ReVS₃Se (space group P3m1)
functional: r2SCAN+D3(BJ)
volume: 17.4 Å³ per atom

Zr₂MoC (space group P6̄m2)
functional: BEEF-vdW
volume: 16.9 Å³ per atom

HfTiNiW₃ (space group R3m)
functional: HSE06
volume: 16.4 Å³ per atom

spinel TiS₂
functional: HSE06
volume: 19.5 Å³ per atom
experiment: TiS2 (C2/m): volume 39.12 Å³/atom (diffraction)

LaPtAuIn (space group R3m)
functional: PBEsol
volume: 22.4 Å³ per atom

tetragonal Heusler FeRh₂Sn
functional: rev-vdW-DF2
remark: not the ground state
volume: 14.9 Å³ per atom

ZrGe (space group Fm3̄m)
functional: PBEsol
volume: 19.8 Å³ per atom

Na₇TaO₆ (space group R3)
functional: r2SCAN
volume: 12.9 Å³ per atom

CdHf₃N₄ (space group Pm3̄m)
functional: OFR2
volume: 11.8 Å³ per atom

NbZn (space group P2₁/m)
functional: PET-MAD-S 1.6 (machine-learned potential)
volume: 16.1 Å³ per atom

RuAl2 (space group I4/mmm), -1.5% uniaxial strain along [110]
functional: PBEsol
volume: 13.6 Å³ per atom

LiTaIrIn (space group F4̄3m)
functional: PET-OMat-S (machine-learned potential)
volume: 16.0 Å³ per atom

O3-LiMoO₂, at 2 GPa
functional: HSE12s
volume: 8.6 Å³ per atom

ZrTaV₄ (space group F4̄3m)
functional: r2SCAN
volume: 15.6 Å³ per atom

B₃PAsSb (space group Imm2), at 3 GPa
functional: vdW-DF
volume: 14.9 Å³ per atom

ordered Hf₀.₅Zr₀.₅SeTe (space group Cm), -1.5% biaxial strain in the (100) plane
functional: rVV10
volume: 28.1 Å³ per atom